r²SCAN run on SrCu3Se3 in R-3 finished: quadrupole coupling size (Cu) = 3.95 MHz, highest NQR line (Cu) = 2.20 MHz, field gradient Vzz (Se) = -3.85 ×10²¹ V/m², field gradient's asymmetry (Se) = 0.42
r²SCAN run on K2ZnCr2O8·2H2O in C2/c finished: quadrupole coupling size (Zn) = 2.78 MHz, highest NQR line (Zn) = 0.788 MHz, field gradient Vzz (Cr) = 0.75 ×10²¹ V/m², field gradient's asymmetry (Cr) = 0.84, quadrupole coupling size (Cr) = 2.71 MHz, highest NQR line (Cr) = 1.51 MHz
r²SCAN+rVV10 run on C7H5BiMoO2 in C2/c finished: quadrupole coupling size (Bi) = 565 MHz, highest NQR line (Bi) = 87.9 MHz
r²SCAN+rVV10 run on Sr2GeAsP in P2_1/m finished: quadrupole coupling size (As) = 161 MHz, highest NQR line (As) = 83.1 MHz, field gradient Vzz (P) = 9.78 ×10²¹ V/m², field gradient's asymmetry (P) = 0.25
r²SCAN+U run on CsK2UF8 in I4/mmm finished: quadrupole coupling size (K) = 0.949 MHz, highest NQR line (K) = 0.475 MHz, field gradient Vzz (F) = 5.82 ×10²¹ V/m², field gradient's asymmetry (F) = 0.06
r²SCAN run on CuZnF6 in P-31c finished: quadrupole coupling size (Zn) = 5.33 MHz, highest NQR line (Zn) = 1.60 MHz, field gradient Vzz (F) = 22.7 ×10²¹ V/m², field gradient's asymmetry (F) = 0.25
r²SCAN run on LaCo2AlC in Cmcm finished: quadrupole coupling size (Co) = 30.9 MHz, highest NQR line (Co) = 6.16 MHz, field gradient Vzz (Al) = 2.51 ×10²¹ V/m², field gradient's asymmetry (Al) = 0.46, quadrupole coupling size (Al) = 8.91 MHz, highest NQR line (Al) = 2.58 MHz
r²SCAN run on Sc6Pt13In4 in Im-3m finished: quadrupole coupling size (In) = 375 MHz, highest NQR line (In) = 62.5 MHz
r²SCAN run on ZrNiH in Cmcm finished: quadrupole coupling size (Ni) = 21.8 MHz, highest NQR line (Ni) = 11.1 MHz, field gradient Vzz (H) = 0.20 ×10²¹ V/m², field gradient's asymmetry (H) = 0.82, quadrupole coupling size (H) = 0.014 MHz, highest NQR line (H) = 0.013 MHz
r²SCAN+rVV10 run on Sr3CaBr8 in R-3m finished: quadrupole coupling size (Ca) = 1.11 MHz, highest NQR line (Ca) = 0.238 MHz
r²SCAN run on La2Co3Ni in R-3m finished: quadrupole coupling size (Co) = 19.9 MHz, highest NQR line (Co) = 3.95 MHz, field gradient Vzz (Ni) = -4.17 ×10²¹ V/m², field gradient's asymmetry (Ni) = 0.00, quadrupole coupling size (Ni) = 16.3 MHz, highest NQR line (Ni) = 8.16 MHz
r²SCAN run on Ti2Co3In in P4/mmm finished: quadrupole coupling size (In) = 190 MHz, highest NQR line (In) = 31.6 MHz
r²SCAN+rVV10 run on hexagonal LaCl3 finished: quadrupole coupling size (Cl) = 7.69 MHz, highest NQR line (Cl) = 4.01 MHz [experiment: quadrupole coupling 7.91 MHz (for Cl, for ³⁵Cl, at about 293 K, by solid-state NMR, on a powder)]
r²SCAN run on Na2LiBiMg2O6 in C2/m finished: quadrupole coupling size (Li) = 0.060 MHz, highest NQR line (Li) = 0.033 MHz, field gradient Vzz (Bi) = 9.30 ×10²¹ V/m², field gradient's asymmetry (Bi) = 0.03, quadrupole coupling size (Bi) = 94.9 MHz, highest NQR line (Bi) = 15.8 MHz
r²SCAN run on BaGaTeO6 in P-31c finished: quadrupole coupling size (Ga) = 5.47 MHz, highest NQR line (Ga) = 2.74 MHz, field gradient Vzz (Te) = 1.46 ×10²¹ V/m², field gradient's asymmetry (Te) = 0.00, field gradient Vzz (O) = -8.62 ×10²¹ V/m², field gradient's asymmetry (O) = 0.80
r²SCAN run on ScAu2Al in P6_3/mmc finished: quadrupole coupling size (Al) = 13.9 MHz, highest NQR line (Al) = 4.17 MHz